Simulation summary

- In$_2$AgLiSe$_4$ [I-4]: r2SCAN shear modulus of elasticity 14 GPa, Young modulus 38 GPa
- Ag$_4$Sr$_3$Ba$_3$Te$_{14}$ [P-3], (0001) surface: r2SCAN+rVV10 ionization potential (IP) 5.25 eV
- HoHCl$_2$ [P6$_3$/mmc]: r2SCAN+rVV10 bulk modulus B$_0$ 33 GPa
- ScB (scandium monoboride) [R-3m]: r2SCAN+rVV10 density 3.38 g/cm3, energy relative to competing phases 28 meV per atom, cohesive energy 5.92 eV atom⁻¹, density of states at the Fermi level 0.50 per eV per atom
- In$_4$YO$_6$ [I4/mmm]: r2SCAN theoretical energy gap 0.00 eV
- beta-lead tellurite: r2SCAN net magnetization 0.00 μB per atom
- ZnV4S8 [F-43m], carriers: electrons: HSE06 (remark: without spin-orbit coupling) minimum vertical separation between the two lowest conduction bands near the CBM (HSE06) 0.00 eV, min[E$_{CB2}$(k) − E$_{CB1}$(k)] for k near the CBM (HSE06, up to 5 eV) 0.00 eV
- CdTe2 [Pa-3], (100) surface: r2SCAN+rVV10 specific surface energy 0.35 J/m^2
- ZnMg$_4$SeS$_4$ [R3m], temperature: 300, grain: 20: r2SCAN maximum directional lattice thermal conductivity at 300 K from the Boltzmann transport equation with r2SCAN 20.25 W/m·K, κ$_L$ (avg., isotopically pure, 300 K, r2SCAN-BTE) 16.72 W/m·K, four-phonon scattering fraction for heat-carrying modes at 300 K from the Boltzmann transport equation with r2SCAN 10.9 %, phonon mean free path at 50% cumulative lattice thermal conductivity at 300 K (BTE, r2SCAN) 44.9 nm, κ$_L$ along a at 300 K (BTE, r2SCAN) 20.25 W/m·K, BTE-calculated b-direction phonon thermal conductivity κ$_{ph}$ at 300 K in r2SCAN 20.25 W/m·K
- GaInTe$_2$ [I4/mcm]: HSEsol theoretical energy gap 0.00 eV
- MgYBa$_2$Sb$_3$ [P6$_3$/mmc], temperature: 600, bands: hse06, carriers: electrons, doping: 19: AMSET without the carriers' screening of phonons (r2SCAN's bands fitted to HSE06's, with spin-orbit coupling) electron mobility at 600 K (AMSET) 18 cm2/V·s, AMSET electron mobility along the second-best axis at 600 K 26 cm2/V·s, POP share of the total electron scattering rate at 600 K (pure crystal) 96 %, electron POP scattering rate at 600 K (undoped crystal) 197.3 per ps, electron mobility at n = 10¹⁹ cm⁻³ and 600 K (AMSET) 18 cm2/V·s, AMSET n-type conductivity at 600 K for n = 10¹⁹ cm⁻³ 34 S/cm
- Ta$_2$Sn$_2$Pb$_4$O$_{13}$ [Cm], temperature: 300: Boltzmann equation in PET-MAD, on a structure that the potential relaxed and DFT didn't MLIP-BTE ⟨κ$_{lat}$⟩ at 300 K 1.35 W/m·K, highest principal lattice thermal conductivity at 300 K from the Peierls–Boltzmann equation with a machine-learned force field 1.59 W/m·K, lattice contribution to the thermal conductivity at 300 K, minimized over direction (Boltzmann equation, ML interatomic potential) 1.23 W/m·K, MLIP-based Boltzmann-transport lattice thermal conductivity anisotropy (highest/lowest direction) at 300 K 1.30, directionally averaged lattice thermal conductivity κ$_L$ of the isotopically pure crystal at 300 K from the phonon BTE with an ML potential 1.35 W/m·K, mean ratio of phonon linewidth to phonon frequency at 300 K from the Boltzmann equation with MLIP force constants 4.30 %
- Ga$_2$SbP [I-42d]: r2SCAN E$_{form}$ -0.34 eV atom⁻¹
- Ga$_2$Tc$_4$Nb$_3$ [I4/mmm]: phonons alone in PBEsol, at 300 K 300 K mean free path of conduction electrons 13.1 nm
- AlMoB MAB phase: r2SCAN bulk modulus B$_0$ 225 GPa; vs expt.: bulk modulus = 232.9 GPa (layered orthorhombic AlMoB, ceramic, 300 K, resonant ultrasound spectroscopy)
- ZrN (zirconium nitride) [P6$_3$/mmc]: HSE06 E$_{form}$ -1.87 eV atom⁻¹; vs expt.: ZrN (cubic, Fm-3m): formation enthalpy = -366 kJ/mol